Computed values

Task: estimate the DFT-PBE result for MoMnNi2 [P4/mmm] (remark: not the ground state).
Answer: electronic DOS in a window of about ±0.2 eV centered on the Fermi energy 0.865 states/eV per atom, spin polarisation in the vicinity of the Fermi level -18.55 % and maximum local spin moment 3.239 μB

Q: What does vdW-DF-C09 give for CaCu5-type LaCo5 [P6/mmm]?
A: The electronic DOS in a window of about ±0.2 eV centered on the Fermi energy is 1.638 states/eV per atom, the spin polarisation in the vicinity of the Fermi level is -73.13 % and the maximum local spin moment is 1.366 μB.
Experimentally, LaCo5 (P6/mmm) has an ordered moment of 1.6 μB (for Co, 293 K, time-of-flight neutron powder diffraction).

Q: What does DFT-r2SCAN give for RuNiSnSi [Pmn2$_1$]?
A: The electronic DOS in a window of about ±0.2 eV centered on the Fermi energy is 0.410 states/eV per atom.

Task: estimate the DFT-PBEsol result for B2 LaMg.
Answer: electronic DOS in a window of about ±0.2 eV centered on the Fermi energy 0.982 states/eV per atom and average v$_F$ 3.739 10⁵ m/s

Q: What does r²SCAN+D3(BJ) give for Cu$_4$SnN$_4$ [P$\bar{4}$3m]?
A: The electronic DOS in a window of about ±0.2 eV centered on the Fermi energy is 0.682 states/eV per atom.

Q: What does DFT-r2SCAN give for B2 nickel monoaluminide [Pm$\bar{3}$m]?
A: The electronic DOS in a window of about ±0.2 eV centered on the Fermi energy is 0.401 states/eV per atom and the average v$_F$ is 7.313 10⁵ m/s.

Q: What does DFT-PBE give for ScGaP [P$\bar{6}$2m]?
A: The electronic DOS in a window of about ±0.2 eV centered on the Fermi energy is 0.382 states/eV per atom.

Task: estimate the DFT (LDA) result for molybdenum mononitride [P6$_3$/mmc] (under biaxial strain of +1.6% in the (0001) plane).
Answer: electronic DOS in a window of about ±0.2 eV centered on the Fermi energy 0.413 states/eV per atom